Computed values

According to DFT-r2SCAN, CaAlSi [P63/mmc] has a cell volume per atom of 22.1 Å^3/atom.
According to DFT-r2SCAN, DyThSbO2 [P4/nmm] has a cell volume per atom of 20.0 Å^3/atom.
According to DFT-r2SCAN, LuGaSe2 [R3m] has a cell volume per atom of 26.0 Å^3/atom.
According to DFT-HSE06, Na2CO3 [C2/m] has a cell volume per atom of 11.6 Å^3/atom. When Na2CO3 (C2/m) is measured, the volume is 11.52 Å³/atom (diffraction).
According to r²SCAN+rVV10, MgZnGe2Te4 [P3m1] has a cell volume per atom of 29.2 Å^3/atom.
At the DFT-HSE06 level, YBi3O6 [Ia-3] shows a cell volume per atom of 16.4 Å^3/atom.
According to r²SCAN+rVV10, NaBP2O7 [P21/c] has a cell volume per atom of 11.9 Å^3/atom.
According to DFT-r2SCAN, K2SeF6 [P-3m1] has a cell volume per atom of 14.9 Å^3/atom.
At the DFT-r2SCAN level, CsTh3S4 [R-3m] shows a cell volume per atom of 26.8 Å^3/atom.
According to DFT-r2SCAN, Yb2ScTaO6 [P21/c] has a cell volume per atom of 12.2 Å^3/atom.
According to DFT-r2SCAN, ilmenite-type ZnSiO3 [R-3] has a cell volume per atom of 9.0 Å^3/atom. As measured, ZnSiO3 (C2/c) has a volume of 11.05 Å³/atom (diffraction).
At the DFT-r2SCAN level, CaNiZn2 [Cmcm] shows a cell volume per atom of 17.9 Å^3/atom.
According to DFT-r2SCAN, Ba4TlSn3 [Pmm2] has a cell volume per atom of 40.5 Å^3/atom.
At the r²SCAN+rVV10 level, LiSrCuI4 [Pnma] shows a cell volume per atom of 36.5 Å^3/atom.
According to DFT-r2SCAN, WO3 [P63/m] has a cell volume per atom of 15.4 Å^3/atom. As measured, WO3 (P21/c) has a volume of 13.24 Å³/atom (diffraction).
According to DFT-r2SCAN, LiBaI3 [Pm-3m] has a cell volume per atom of 36.1 Å^3/atom.
According to DFT-r2SCAN, Ni2NbAl [Fm-3m] has a cell volume per atom of 13.2 Å^3/atom.
According to DFT-r2SCAN, LaAu2Si2 [I4/mmm] has a cell volume per atom of 19.6 Å^3/atom. In the lab, it shows a volume of 19.15 Å³/atom (diffraction).
At the r²SCAN+rVV10 level, PdH [P63/mmc] shows a cell volume per atom of 8.5 Å^3/atom. Experimentally, PdH (Fm-3m) has a volume of 8.12 Å³/atom (diffraction).
At the DFT-r2SCAN level, K2MoO4(CO2) [C2] shows a cell volume per atom of 18.6 Å^3/atom.
According to DFT-r2SCAN, Na3AlF6 [R-3] (spin-restricted) has a cell volume per atom of 11.8 Å^3/atom. Measurements on Na3AlF6 (P21/c) find a volume of 11.75 Å³/atom (diffraction).
According to DFT-r2SCAN, KGeBrCl2 [Pnma] has a cell volume per atom of 30.4 Å^3/atom.
According to DFT-r2SCAN, ordered CaMg1.5Cd0.5 [P63/mmc] has a cell volume per atom of 26.9 Å^3/atom.
According to r²SCAN+rVV10, RbK2Se3 [Amm2] has a cell volume per atom of 35.3 Å^3/atom.
According to r²SCAN+rVV10, Sb2O2(CO3) [C2221] has a cell volume per atom of 11.9 Å^3/atom.
According to r²SCAN+rVV10, HgAu2SiTe4 [I-42m] has a cell volume per atom of 30.4 Å^3/atom.
According to DFT-r2SCAN, YC [C2/m] has a cell volume per atom of 16.5 Å^3/atom.
At the DFT-r2SCAN level, TaBeB [Imma] shows a cell volume per atom of 9.9 Å^3/atom.
At the DFT-r2SCAN level, ScCuCdP2 [P3m1] shows a cell volume per atom of 18.6 Å^3/atom.
According to DFT-r2SCAN, SrAuSi3 [I4mm] has a cell volume per atom of 19.4 Å^3/atom.
According to r²SCAN+rVV10, Na2LiI5 [P-3m1] has a cell volume per atom of 35.6 Å^3/atom.
At the r²SCAN+rVV10 level, NaMg2AgP [P4/nmm] shows a cell volume per atom of 20.0 Å^3/atom.